Calculations on Au2Al2SeS3 (space group C2) with HSE06 yield a formation energy of -0.69 eV per atom.
With MACE-MPA-0 (machine-learned potential), we obtain for HgMg3SeTe3 (space group Amm2) a volume of 33.1 Å³ per atom.
Calculations on Mn3HgS3Te (space group Pmm2) with HSE06 (remark: not the ground state) yield a formation energy of -0.85 eV per atom.
Calculations on CaCu2As2 (space group P-3m1) with MACE-MPA-0 (machine-learned potential) yield an elastic constant C44 of 21.27 GPa, a Poisson's ratio (Hill average) of 0.334, a longitudinal speed of sound in a polycrystal of 4.176 km/s, a transverse speed of sound in a polycrystal of 2.086 km/s and an elastic Debye temperature of 258.4 K.
Calculations on Ti4IrAg (space group P4/mmm) with LDA yield a formation energy of -0.41 eV per atom.
Calculations on In5AlP6 (space group Pmm2) with PET-OMAD-S (machine-learned potential) yield a lowest optical phonon at the zone centre (negative if imaginary) of 48.59 cm⁻¹, a mean lattice thermal conductivity at 300 K of 24.75 W/(m K) and a mean lattice thermal conductivity at 300 K with a single isotope of each element of 24.85 W/(m K).
Calculations on PdAuCu2 (space group R3m) with EAM (force field) yield an elastic constant C44 of 32.57 GPa, a Poisson's ratio (Hill average) of 0.397, a longitudinal speed of sound in a polycrystal of 3.942 km/s, a transverse speed of sound in a polycrystal of 1.627 km/s and an elastic Debye temperature of 226.5 K.
Calculations on SiGe (space group R-3m) with PBEsol yield a lowest optical phonon at the zone centre (negative if imaginary) of 54.66 cm⁻¹.
Calculations on Ag2CuSn (space group Pmmm) with PET-OMat-S (machine-learned potential) yield a bulk modulus of 80 GPa.
With r²SCAN, we obtain for Cs3RbNa2P2 (space group P3m1) a lattice constant a of 5.276 Å, a lattice constant c of 12.57 Å, a density of 3.245 g/cm³ and a mean distance to the nearest neighbour of 3.327 Å.
With rVV10, we obtain for Hf3S2SeTe3 (space group R3) (remark: without LO-TO splitting) a highest zone-center phonon of 265 cm⁻¹.
With r2SCAN-L, we obtain for HfRhPdSn (space group F-43m) (on the lattice of HfRhNiSn) a density of states within about 0.2 eV of the Fermi level of 0.550 states/eV per atom and a mean Fermi velocity of 4.070 10⁵ m/s.
With PBEsol, we obtain for InAl2NSb2 (space group Cm) (fixed InGa2NSb2 cell) (remark: without LO-TO splitting) a highest zone-center phonon of 630 cm⁻¹.
With SevenNet-l3i5 (machine-learned potential), we obtain for CsIrS2 (space group P-3m1) (remark: without LO-TO splitting) a highest zone-center phonon of 313 cm⁻¹.
Calculations on Li3UO4 (space group I4/mmm) ([100] axis strained uniaxially by +1%) with PBEsol+SOC yield a largest spin moment on one atom of 0.890 μB and a largest orbital moment on one atom, in size of 1.176 μB.
Calculations on Al2WO6 (space group P-31m) (P = 7.5 GPa) with B3PW91 yield a calculated band gap of 4.20 eV.
Calculations on Ta2RhCo (space group P4/mmm) with PET-OMat-S (machine-learned potential) yield a lowest optical phonon at the zone centre (negative if imaginary) of 93.26 cm⁻¹.
Calculations on CaLaCu2As2 (space group P-3m1) with MGGAC yield a calculated band gap of 0.00 eV.
Calculations on ZrAuAl (space group F-43m) (+2% biaxial strain in the (001) plane) with PET-OMat-S (machine-learned potential) yield a volume of 21.5 Å³ per atom.
With MGGAC, we obtain for BeZn2CdTe4 (space group P-42m) a calculated smallest direct gap of 2.575 eV.
Calculations on antimony orthophosphate (space group Cmcm) with PBEsol yield a mean electronic relative permittivity of 4.129 and a long-wavelength refractive index (mean over directions) of 2.032.
With PBEsol, we obtain for MgSn2S2Se (space group Immm) (on the lattice of MgPb2S2Se) a lowest optical phonon at the zone centre (negative if imaginary) of -73.16 cm⁻¹.
Calculations on MoPt2 (space group Immm) ([010] axis strained uniaxially by -3%) with MEAM (force field) yield an energy relative to the unstrained cell of 8.035 meV/atom and a uniaxial stress, positive in tension of -5.680 GPa.
Calculations on La2CCl2 (space group P-3m1) (fixed Gd2CCl2 cell) with HSE06+D3(BJ) yield a lowest optical phonon at the zone centre (negative if imaginary) of -229.5 cm⁻¹.
Calculations on CsKAg2Te2 (space group P-3m1) with r²SCAN yield a lowest optical phonon at the zone centre (negative if imaginary) of 36.65 cm⁻¹.
Calculations on aluminum orthoniobate (space group I-4m2) with r²SCAN yield a lowest optical phonon at the zone centre (negative if imaginary) of 177.7 cm⁻¹.
Calculations on La2TiNbGe2 (space group P-4m2) with TM (remark: doubtful: the cell isn't fully relaxed) yield a volume of 23.0 Å³ per atom.
As measured, Ba2In2O5 (Ima2) has an optical gap of 2.94 eV (at an unstated temperature, by diffuse reflectance spectroscopy, on a polycrystal). With r2SCAN+D3(BJ)-ATM, we obtain for Ba2In2O5 (space group C2/m) a calculated band gap of 2.35 eV.
With HSE06, we obtain for InGaAlAs3 (space group Pmm2) a calculated band gap of 1.33 eV.
Calculations on CaCu2In (space group Pmma) with LDA (remark: doubtful: it includes the strain energy of another functional's geometry) yield a formation energy of -0.27 eV per atom.
With SevenNet-l3i5 (machine-learned potential), we obtain for RbKTl2Au4Te4 (space group C2/m) (remark: without LO-TO splitting) a highest zone-center phonon of 156 cm⁻¹.
With PBEsol+DMFT, we obtain for pyrochlore Lu2V2O7 (space group Fd-3m) (P = 6 GPa) a largest lasting moment of a d shell in the paramagnet of 0.982 μB and a largest instantaneous moment of a d shell of 1.523 μB.